Calculated properties

According to r2SCAN, hexagonal Tc₂GaC (space group P6₃/mmc) has a calculated band gap of 0.00 eV. Experimentally, BeO (wurtzite, P63mc) has a band gap of 10.6 eV. At the HSE06 level, cubic beryllium oxide (space group Fm3̄m) shows a calculated band gap of 10.30 eV. At the r2SCAN level, hexagonal SrCu (space group P6₃/mmc) shows a calculated band gap of 0.00 eV. According to HSE06, monoclinic Mg₂ScO₂(BO₃) (space group Pm) has a calculated band gap of 4.42 eV. Experiment gives CuInSe2 (I-42d) a band gap of 0.99 eV (chalcopyrite). At the HSE06 level, chalcopyrite copper indium diselenide (space group I4̄2d) shows a calculated band gap of 0.78 eV. Measurements on ScN (Fm-3m) find a band gap of 0.9 eV. At the HSE06 level, rock-salt scandium nitride shows a calculated band gap of 0.92 eV. At the r2SCAN+rVV10 level, Ni2SeBr2 (space group P63/mmc) shows a calculated band gap of 1.48 eV. According to HSE06, AgAlSiS4 (space group Pc) has a calculated band gap of 3.90 eV. At the HSE06 level, monoclinic Ra₃PdSe₅ (space group P2₁/m) shows a calculated band gap of 1.57 eV. According to HSE06, hexagonal CsRbTe (space group P6̄2m) has a calculated band gap of 2.43 eV. Measurements on SbO2 (Pna21) find a band gap of 3.26 eV (powder, UV-vis absorption at room temperature). According to HSE06, β-antimony tetroxide (space group C2/c) has a calculated band gap of 3.59 eV. According to r2SCAN+rVV10, orthorhombic disilyl telluride (space group Pnn2) has a calculated band gap of 3.51 eV.